At the mBJ level, LuScB2O6 in R-3 shows a calculated widest gap in the density of states around E_F of 5.659 eV and a calculated HOMO-LUMO energy gap ΔE_HL of 5.659 eV.
At the HSE06@PBE level, a neutral oxygen interstitial in ordered In₀.₅Ga₀.₅AlO₃ in Cm (30-atom cell) shows a calculated widest gap in the density of states around E_F of 4.487 eV and a calculated HOMO-LUMO energy gap ΔE_HL of 4.487 eV.
According to HSE06@PBE, sulfur on the selenium site in ordered W₀.₅Mo₀.₅SeTe in P6̄m2 (1 in 8) has a calculated widest gap in the density of states around E_F of 0.759 eV and a calculated HOMO-LUMO energy gap ΔE_HL of 0.759 eV.
At the r²SCAN+D3(BJ) level, a neutral vacant selenium site (site 3 of 4) in ordered W₀.₂₅Mo₀.₇₅Se₂ in P6̄m2 (36-atom cell) shows a calculated widest gap in the density of states around E_F of 0.321 eV and a calculated HOMO-LUMO energy gap ΔE_HL of 0.321 eV.
According to HSE, a neutral vacant cadmium site (site 4 of 4) in Cd₂ZnSe₂Te in Cm (36-atom cell) has a calculated widest gap in the density of states around E_F of 1.294 eV, a calculated HOMO-LUMO energy gap ΔE_HL of 0.196 eV and a maximum spin magnetic moment on a single atom of 0.246 μB.
At the DFT-LDA level, ordered Si₀.₅Ge₀.₅ in R3̄m (under -1% of biaxial strain in the (0001) plane ({111} on the underlying cubic axes)) shows a calculated widest gap in the density of states around E_F of 0.233 eV and a calculated HOMO-LUMO energy gap ΔE_HL of 0.233 eV. Experiment gives Si0.5Ge0.5 (alloy, amorphous) an optical gap of 1.45 eV (film, hydrogenated a-Si,Ge:H, about 50 at.% Ge, glow discharge, Tauc plot).
According to PW91, a neutral O vacancy (site 1 of 3) in Sn3GeO8 in Immm (24-atom cell) has a calculated widest gap in the density of states around E_F of 0.977 eV and a calculated HOMO-LUMO energy gap ΔE_HL of 0.977 eV.
According to revPBE, a neutral sulfur interstitial in ordered PbS₀.₅Se₀.₅ in R3̄m (28-atom cell) has a calculated widest gap in the density of states around E_F of 0.448 eV and a calculated HOMO-LUMO energy gap ΔE_HL of 0.448 eV. Experiment gives undoped PbS0.5Se0.5 (alloy, Fm-3m) a band gap of 0.33 eV (300 K).
At the HSE level, YAlO3 in R-3c shows a calculated widest gap in the density of states around E_F of 6.749 eV and a calculated HOMO-LUMO energy gap ΔE_HL of 6.749 eV.
At the HSE06@PBE level, a neutral vacant oxygen site in low quartz (SiO₂) (27-atom cell) shows a calculated widest gap in the density of states around E_F of 6.960 eV and a calculated HOMO-LUMO energy gap ΔE_HL of 6.960 eV. In the lab, undoped SiO2 (quartz, P3121) shows a band gap of 9.0 eV (approximate).
At the mBJ level, TiSi₂O₆ in C222 shows a calculated widest gap in the density of states around E_F of 5.161 eV and a calculated HOMO-LUMO energy gap ΔE_HL of 5.161 eV.
At the GGA-PBEsol level, Sb substituting for Ge (site 1 of 2) in HfSnGe2O8 in I-4 (1 in 8) (remark: doubtful: the moment doesn't fit the electron count, so bands are partly filled on this k-mesh) shows a calculated widest gap in the density of states around E_F of 1.700 eV and a calculated HOMO-LUMO energy gap ΔE_HL of 0.000 eV.
According to GGA-PBE, a neutral vacant nitrogen site (site 2 of 6) in Sc₃InGa₂N₆ in Cm (24-atom cell) has a calculated widest gap in the density of states around E_F of 0.507 eV and a calculated HOMO-LUMO energy gap ΔE_HL of 0.000 eV.
At the PBE+D3(BJ) level, carbon on the nitrogen site (site 6 of 6) in GaAl₅N₆ in Cm (8.33% C) shows a calculated widest gap in the density of states around E_F of 2.876 eV and a calculated HOMO-LUMO energy gap ΔE_HL of 0.000 eV.
At the PBE0@PBE level, ZrSiC₂ in P3m1 shows a calculated widest gap in the density of states around E_F of 2.275 eV and a calculated HOMO-LUMO energy gap ΔE_HL of 2.275 eV.
At the GGA-PBE level, a neutral vacant yttrium site in BiYO₂Te in I4mm (25-atom cell) (remark: doubtful: the moment doesn't fit the electron count, so bands are partly filled on this k-mesh) shows a calculated widest gap in the density of states around E_F of 1.268 eV and a calculated HOMO-LUMO energy gap ΔE_HL of 0.000 eV.